DFT results

MACE-MPA-0 (machine-learned potential) run on ordered Sr0.5Ca0.5O [P-6m2, #187] finished: Hill shear modulus = 45.80 GPa, Hill Young's modulus EH = 118.3 GPa, elastic constant C11 = 175.3 GPa, elastic constant C12 = 76.33 GPa, elastic constant C13 = 25.48 GPa, elastic constant C33 = 246.1 GPa
RPBE run on In2SbBr, 2D sheet, cell parameters taken from In2SbCl (remark: doubtful) finished: directional harmonic mean hole mass ⟨1/mh*⟩⁻¹ = 0.789 m₀
PBE run on ScInAlN3 [I4mm, #107] (remark: doubtful) finished: electron effective mass m* = 0.31 m₀
mBJ run on CuAu-ordered GaAlN2 [P-4m2] finished: calculated E_gap = 3.74 eV
r2SCAN+rVV10 run on YTaO4 [P2/c, #13] finished: E_form = -3.63 eV atom⁻¹; vs experiment: formation enthalpy = -2067 kJ/mol (M' monoclinic, powder, 298 K, oxide melt solution calorimetry with literature oxide enthalpies)
r2SCAN run on GeC7 [P-43m, #215], +0.5% (001) biaxial strain finished: calculated lowest direct bandgap = 2.625 eV
PET-MAD-S 1.6 (machine-learned potential) run on ordered GaP0.2As0.6Sb0.2 [Cm, #8] finished: ΘD (elastic) = 322.5 K
RPBE run on MgTa2O6 [P42/mnm, #136], uniaxial strain ∥ [001]: +3.6% (remark: doubtful: the k-points may have missed a band edge, or a crossing of bands) finished: electron effective mass m* = 1.32 m₀